bismuth scandate [No. 161], at 5 GPa
functional: SevenNet-0 (machine-learned potential)
average volume per atom: 13.4 Å^3/atom
expt.: BiScO3 (C2) at ambient pressure: volume 13.73 Å³/atom (diffraction)

Tl2WCl6 [Fm-3m]
functional: PET-OMAD-S (machine-learned potential)
polycrystalline P-wave velocity: 2.264 km s⁻¹
S-wave velocity of the polycrystalline material: 1.150 km s⁻¹
Debye characteristic temperature from elastic data: 131.0 K

PbGe4SiN8 [No. 12]
functional: PET-OMat-S (machine-learned potential)
bulk elastic modulus: 181 GPa

Cu2AsBr [No. 160]
functional: DFT-LDA
remark: doubtful
c-axis lattice parameter: 21.34 Å

ThMn2Si2 [No. 139]
functional: DFT-LDA
remark: not the ground state
net spin moment: 0.60 μB per atom

Ca3SiS [P3m1]
functional: rev-vdW-DF2
remark: doubtful
mh* (harmonic average over directions): 0.787 m₀

InGaAlN3 [No. 9], (100) plane strained biaxially by +1.2%
functional: GGA-PBEsol
energy relative to the unstrained structure: 3.252 meV per atom
mean biaxial stress (tension positive): 3.882 GPa

GeSi3C3Sn [No. 5], (001) plane strained biaxially by +4.5%
functional: SCAN
effective mass of electrons: 0.22 m₀

hcp Mg [P63/mmc]
functional: BLYP
bulk elastic modulus: 32 GPa
expt.: bulk modulus 35.6 GPa (isothermal)

ordered CdSe0.25S0.75 [No. 215]
functional: PET-OMat-S (machine-learned potential)
average volume per atom: 27.1 Å^3/atom

ordered Mg0.5Zn0.5O [No. 156], (0001) plane strained biaxially by +3%
functional: HSE06@PBE
calculated minimum direct energy gap: 3.543 eV
expt.: Mg0.5Zn0.5O (alloy, P63mc): band gap 4.5 eV (film)

bismuth(III) telluride [No. 166], (0001) plane strained biaxially by +2%
functional: GFN1-xTB (tight binding)
energy relative to the unstrained structure: 3.221 meV per atom
mean biaxial stress (tension positive): 0.884 GPa

PZT 50/50 [No. 123], constrained to the Ba2ZrTiO6 lattice
functional: PBE0
calculated bandgap: 3.60 eV

ordered Mg0.25Zn0.75O [No. 160], +3% uniaxial strain parallel to [1-100]
functional: PBE+D4
calculated minimum direct energy gap: 1.007 eV
expt.: Mg0.25Zn0.75O (alloy, wurtzite, P63mc): band gap 3.8 eV (film, 300 K, optical absorption)

ordered Sc0.8In0.2N [No. 71], +2.4% uniaxial strain parallel to [001]
functional: r²SCAN
largest N–ligand distance in the first coordination shell: 2.360 Å
mean transverse strain ε_trans: -0.476 %

Pb2GeSe3 [No. 164], (10-10) plane strained biaxially by +1%
functional: GGA-PBEsol
energy relative to the unstrained structure: 1.468 meV per atom
mean biaxial stress (tension positive): 0.953 GPa

W4Ni2C [No. 227]
functional: GGA-PBE
lattice parameter a: 11.32 Å

monoclinic aluminium niobate [No. 12]
functional: r²SCAN
remark: doubtful
mh* (harmonic average over directions): 3.073 m₀

TiSnO4 [No. 4]
functional: GGA-PBE
average distance from the Ti site to its 4 nearest neighbors: 1.814 Å

CrNbF6 [I4/mmm]
functional: r²SCAN
net spin moment: 0.38 μB per atom

ferroelectric LN [No. 161]
functional: WC
average volume per atom: 10.6 Å^3/atom
expt.: volume 10.62 Å³/atom (293 K, diffraction)

AlPO4 [I-4], -2.25% biaxial strain in the (001) plane, other dimensions held
functional: HSE06@PBE
calculated bandgap: 7.83 eV
expt.: unstrained AlPO4 (phase not stated): optical gap 8.1 eV

PbSnSe2 [No. 25]
functional: GGA-PBEsol
average volume per atom: 27.5 Å^3/atom

ZrTiPd2Sn2 [No. 115]
functional: GGA-PBEsol
average volume per atom: 20.1 Å^3/atom

ordered Hf0.5Zr0.5S2, 2D sheet, εyy = +3%, other strain components zero, y in-plane and ⊥ shortest lattice vector
functional: WC+SOC
calculated minimum direct energy gap: 1.165 eV

α′-Ag3In [No. 221]
functional: GGA-PBE
remark: doubtful
mean carrier speed at the Fermi energy: 12.65 10⁵ m/s

RhCo [No. 166], +0.8% uniaxial strain parallel to [0001]
functional: MACE-MPA-0 (machine-learned potential)
average volume per atom: 13.0 Å^3/atom

CsSrBr3 [P1], at 1 GPa
functional: HSE06@PBE
calculated bandgap: 5.39 eV

Na2CoGaO4 [No. 164]
functional: GGA-PBE
average volume per atom: 10.2 Å^3/atom

HfNbO4 [Cmmm]
functional: GGA-PBEsol
average volume per atom: 12.1 Å^3/atom

Sr2ZrTiO6 [No. 99]
functional: GGA-PBE
E_f: -3.17 eV/atom

CaV2O5 [No. 59]
functional: PBE+U
average volume per atom: 13.2 Å^3/atom